First-principles data

| Formula | Space group | Case | Theory | Remark | Result | lab value |
|---|---|---|---|---|---|---|
| Pb2O3 | P21/c | - | DFT (PBE) | - | calculated smallest direct gap 1.128 eV | - |
| MgHgI4 | P21/m | - | PBE+D3 | - | calculated widest gap near the Fermi level 1.854 eV; calculated gap between filled and empty levels 1.854 eV | - |
| GeSiO4(100) | P21 | 8.8 Å slab | DFT (PBE) | - | ionization energy 8.37 eV | - |
| calcite-type GaBO3 | - | - | DFT (PBEsol) | - | lattice constant a 4.590 Å; lattice constant c 14.17 Å | a = 4.571, c = 14.192 Å (single crystal, 293 K, single-crystal X-ray diffraction) |
| ilmenite-type ZnTiO3(0001) | R-3 | 9.2 Å slab | DFT (PBEsol) | - | ionization energy 6.49 eV | - |
| TiNbO4(100) | I-4m2 | 7.9 Å slab | DFT (PBE) | doubtful | density of states within about 0.2 eV of the Fermi level 0.285 states/eV per atom | - |
| YGe2TaO8 | I-4m2 | - | DFT (PBE) | - | density 6.159 g/cm³; mean distance to the nearest neighbour 1.837 Å; lattice constant a 6.833 Å; lattice constant c 6.272 Å; mean distance from Ge to its 4 nearest neighbours 1.771 Å | - |
| MoP | P63/mmc | carbon substitutional on phosphorus, doped with 6.25% carbon | DFT (PBEsol) | - | lattice constant a 3.187 Å; lattice constant c 12.65 Å; mean distance from the doped site to its 6 nearest neighbours 2.288 Å; change in volume per atom -1.613 % | - |
| As2S3 | - | neutral S vacancy (site 1 of 2) in a sheet, 30-atom cell | DFT (PBE) | - | ionization energy 5.21 eV | - |
| PbSi3C4 | P3m1 | - | DFT (PBEsol) | - | mean electron effective mass 0.34 m_e | - |
| NiZnGaBi(11-20) | P3m1 | 4.1 Å slab | RPBE | - | density of states within about 0.2 eV of the Fermi level 0.653 states/eV per atom | - |
| InGaAsN | Pmc21 | - | r2SCAN meta-GGA | doubtful: it includes the strain energy of another functional's geometry | formation energy -0.27 eV/atom | - |
| Bi2Se | P-3m1 | neutral missing selenium atom (6-fold site), 36-atom simulation cell | DFT (PBEsol) | doubtful | density of states within about 0.4 eV of the Fermi level 0.398 states/eV per atom | - |
| Fe2O3(0001) | R-3c | 4.4 Å slab | DFT (PBE) | doubtful | mean distance to the nearest neighbour 1.805 Å; distance between the film's outermost nuclei 3.232 Å; shortest distance between two atoms 1.781 Å | - |
| Ti3Nb3Al2C4 | P3m1 | - | DFT-LDA | - | density of states within about 0.4 eV of the Fermi level 0.348 states/eV per atom | - |
| cubic ZrC(001) | - | 14.1 Å slab | PET-OMat-S (machine-learned potential) | - | surface energy 1.56 J/m2 | ZrC (Fm-3m): mean surface energy 0.9 J/m² |